crystal & space group & case & functional & remark & result & experimental value \\
\hline
H4FePtO4 & No. 10 & in the H4FeNiO4 lattice & HSE06 hybrid DFT & - & largest spin moment on one atom 3.469 μB & - \\
ordered In0.8Ga0.2Bi & No. 160 & - & DFT-LDA & doubtful & density of states within about 0.2 eV of the Fermi level 0.140 states/eV per atom & - \\
GeSiO4 & P21 & -1.5% uniaxial strain along [100] & GGA-PBEsol & - & volume 14.6 Å³/atom & - \\
half-Heusler TiCoAs & - & sheared by +4.5% between the [001] and [110] axes & GW (G₀W₀@PBE) & - & computed band gap 1.60 eV & - \\
K2Na2OCl2 & No. 139 & - & GGA-PBE & - & energy of formation -1.51 eV/atom & - \\
KMnAs3O9 & No. 188 & - & PBE+U & - & largest spin moment on one atom 4.620 μB & - \\
SrMg2P2 & P-3m1 & on the lattice of SrMg2As2 & GGA-PBE & - & computed smallest direct gap 1.751 eV & - \\
ordered Si1.5Ge1.5N4 & No. 6 & (001) in-plane biaxial strain of +2.4% & GGA-PBE & - & mean electron mass 0.35 m_e & - \\
BaPbSn2O6 & No. 38 & (001) in-plane biaxial strain of +1% & r2SCAN meta-GGA & - & mean electron mass 0.25 m_e & - \\
Mg2PbSe2S & No. 36 & - & MS2 & - & hole mass (harmonic mean over directions) 1.209 m_e & - \\
perovskite barium metastannate & - & Pm-3m starting model & rigid-ion Morse (force field) & - & longitudinal speed of sound in a polycrystal 6.207 km/s; transverse speed of sound in a polycrystal 3.581 km/s; elastic Debye temperature 490.7 K & longitudinal speed of sound 6.37 km/s (at 95% of full density, at room temperature, by ultrasonic pulse-echo, on a polycrystal), transverse speed of sound 3.81 km/s (at 95% of the theoretical density, at room temperature, by ultrasonic pulse-echo, on a sintered polycrystal), Debye temperature 497 K (single crystal, calorimetric, flux-grown, undoped) \\
silver antimony disulfide & No. 47 & - & GGA-PBE & - & density of states within about 0.2 eV of the Fermi level 0.522 states/eV per atom; mean Fermi velocity 5.402 10⁵ m/s & - \\
Mn6FeNi7 & No. 123 & - & MEAM (force field) & without LO-TO splitting & top optical phonon 304 cm-1 & - \\
V2RuCoSi2 & No. 31 & sheared by +3.6% between the [010] and [001] axes & WC & - & computed band gap 0.00 eV & - \\
Mo3S4Se2 & - & sheet & r2SCAN meta-GGA & - & ionization energy 5.89 eV & - \\
AlB3N2P2 & No. 25 & - & MACE-MPA-0+D3(BJ) (machine-learned potential) & - & lowest optical phonon at the zone centre (negative if imaginary) -170.7 cm⁻¹ & - \\
Cd4PTe2Br & No. 25 & - & GGA-PBE & - & energy of formation -0.41 eV/atom & - \\
rock-salt boron nitride & - & - & rev-vdW-DF2 & - & energy of formation 0.39 eV/atom & BN (phase not stated): formation enthalpy -59.97 kcal/mol, or -1.3 eV/atom (298 K, crystalline, fluorine bomb calorimetry) \\
CdHgZn2S4 & P3m1 & +1% biaxial strain in the (0001) plane & PBEsol+D3(BJ) & - & volume 22.1 Å³/atom & - \\
Tl2CO & No. 156 & in the In2CO lattice & DFT-LDA & - & density of states within about 0.2 eV of the Fermi level 0.184 states/eV per atom; mean Fermi velocity 5.764 10⁵ m/s & - \\
K3Bi2PS6 & P-3m1 & - & GGA-PBE & - & density 4.056 g/cm³; mean distance to the nearest neighbour 2.874 Å; lattice constant a 4.023 Å; lattice constant c 22.16 Å; mean distance from the K site to its 6 nearest neighbours 3.192 Å & - \\
SnS2 & - & sheet, +2% uniaxial strain along a shortest lattice vector & MACE-MPA-0 (machine-learned potential) & - & energy relative to the unstrained cell 3.005 meV/atom; uniaxial stress, positive in tension 1.180 N/m & - \\
Ge3SiO8 & P2/m & - & GGA-PBE & - & computed band gap 1.85 eV & - \\
Hf4ZnSn & No. 12 & (001) in-plane biaxial strain of +3% & revPBE & - & volume 22.1 Å³/atom & - \\